DFT results

crystal	space group	system	method	remark	result	measured
CaSnN₂O₈	No. 12	-	DFT-PBEsol	-	lowest q = 0 optical phonon frequency ν_opt (minus sign if imaginary) -117.0 cm⁻¹; ⟨ε_∞⟩ 3.575; directionally averaged long-wavelength refractive index 1.891	-
LaRhPt	Imma	-	HSE12s	-	theoretical VBM–CBM gap 0.0 eV	-
Y₅B	No. 166	-	hybrid DFT (HSE06)	doubtful: the average over energy may be far from the value at the Fermi level itself, and can even change the other way	mean density of states in a window of roughly ±0.2 eV centred on E_F 1.138 states/eV per atom	-
Hf₂CoCu	No. 225	-	hybrid DFT (HSE06)	without LO-TO splitting	highest optical phonon frequency at Γ 158 cm⁻¹	-
AgCuAl₆	No. 225	-	DFT (r2SCAN)	-	electron-phonon interaction constant lambda 0.521; 300 K electron mean free path 11.47 nm	-
ZrGe₂N₄	No. 160	-	rVV10	doubtful: it includes the strain energy of another functional's geometry	formation energy -0.3 eV per atom	-
YRhPtAu	No. 47	-	hybrid DFT (HSE06)	without LO-TO splitting	highest optical phonon frequency at Γ 192 cm⁻¹	-
In₂BP₃	No. 119	-	PBE0	-	theoretical VBM–CBM gap 1.8 eV	-
RuCuAl	No. 129	-	optB88-vdW	-	mean density of states in a window of roughly ±0.2 eV centred on E_F 0.733 states/eV per atom	-
Ag5InSb	P4/mmm	-	PET-OMat-S (machine-learned potential)	-	bulk modulus K 66 GPa	-
La₂O₃ (lanthana)	No. 60	-	DFT-PBEsol	-	cell volume per atom 17 Å3/atom	La2O3 (Ia-3): volume 18.62 Å³/atom (diffraction)
Pt₂Zn₂Ge	No. 164	-	hybrid DFT (HSE06)	-	mean density of states in a window of roughly ±0.2 eV centred on E_F 0.290 states/eV per atom	-
RbNaAg₂Se₂Te₄	No. 5	-	PET-OMat-S (machine-learned potential)	-	cell volume per atom 33 Å3/atom	-
CaGe₄O₉	No. 5	under biaxial strain of +0.5% in the (010) plane	DFT-PBEsol	without LO-TO splitting	highest optical phonon frequency at Γ 861 cm⁻¹	-
GaAl₂N₃	No. 119	+2.4% [100] uniaxial strain	HSE06+BSE	-	refractive index at 589 nm including excitonic effects 2.294	GaAl2N3 (alloy, P63mc): refractive index 2.211 (film, along c, prism coupling at 632.8 nm)
Ti2Rh4SiGe	Cmmm	-0.75% biaxial strain in the (001) plane	OFR2	-	mean density of states in a window of roughly ±0.2 eV centred on E_F 0.404 states/eV per atom; elastic strain energy 2.417 meV per atom; average in-plane stress (tensile positive) -3.775 GPa	-
CsRb₃Sr₂Ca₂As₄	No. 42	-	hybrid DFT (HSE06)	doubtful: it includes the strain energy of another functional's geometry	Rb₂SrCaAs₂–Cs₂SrCaAs₂ mixing energy (P4̄m2 endmembers as reference) 1.452 meV per atom	-
BaGaSi	P-6m2	-	SG4	-	cell volume per atom 26 Å3/atom	-
NiNbTe	No. 156	at the lattice parameters of NiSbTe	r²SCAN+rVV10	without LO-TO splitting	highest optical phonon frequency at Γ 245 cm⁻¹	-
GaAlP₂	No. 156	[11̄00]–[0001] shear strain: +1.2%	DFT-PBEsol	-	lowest q = 0 optical phonon frequency ν_opt (minus sign if imaginary) 86.34 cm⁻¹; average lattice thermal conductivity at 300 K 48.83 W/m-K; κ_ph(300 K) perpendicular to the c axis 52.60 W/m-K; c-axis component of the lattice thermal conductivity tensor at 300 K 41.28 W/m-K; isotopically pure lattice thermal conductivity κ_pure at 300 K, averaged over x, y and z 49.90 W/m-K	-
GaAl2PAs2	I-4m2	-2% uniaxial strain along [001]	PET-MAD-S 1.6 (machine-learned potential)	-	average lattice thermal conductivity at 300 K 35.30 W/m-K; κ_ph(300 K) perpendicular to the c axis 40.26 W/m-K; isotopically pure lattice thermal conductivity κ_pure at 300 K, averaged over x, y and z 35.83 W/m-K	-
Au2SbAsS4	P1	-	OFR2	-	orientationally averaged effective hole mass (harmonic average) 0.477 m₀	-
beta-yttrium pyrosilicate	No. 12	under biaxial strain of -0.75% in the (100) plane	hybrid DFT (HSE06)	-	theoretical lowest direct band-gap energy E_dir 6.592 eV	-
Cu2Al2Se3S	Pm	-	optPBE-vdW	-	cell volume per atom 26 Å3/atom	-